crystal, symmetry, case, functional, calculated band gap [eV], experiment
InGaS3, Cmc21, -1.2% biaxial strain in the (010) plane, mTASK, 3.38, unstrained InGaS3 (P61): band gap 2.73 eV (imaging spectroscopic ellipsometry)
Ti3NO2, P-3m1, -, DFT-HSE06, 0.00, -
In4AlGa5As8Bi2, C2, "+2.25% shear, axes [010] and [100]", DFT (LDA), 0.00, -
GaNiLa2O6, C2/m, spins antiparallel between neighbouring (001) planes, DFT-HSE06, 1.87, -
Zn2GeSiP4, I-4, -, DFT-PBEsol, 1.03, -
Ca3SiO5, I4/mcm, -, DFT (LDA), 3.90, -
Cs2Lu2Bi2S, I4/mmm, +1.6% uniaxial strain along [100], DFT-r2SCAN, 0.00, -
Mg2SiO4, P-3m1, -, DFT-HSE06, 6.59, "Mg2SiO4 (forsterite, Pnma): band gap 8.7 eV (300 K, normal-incidence specular reflectance)"
C11H17NO3, P1, -0.75% [001] uniaxial strain, HSE06+D3(BJ), 5.67, -
Ag2Mn3Ir, Pm, -, HISS, 0.00, -
W3Si2, P4/mbm, (001)-plane biaxial strain: +1%, DFT-HSE06, 0.00, -
ZnPtVLi, F-43m, -, HSE12+SOC, 0.82, -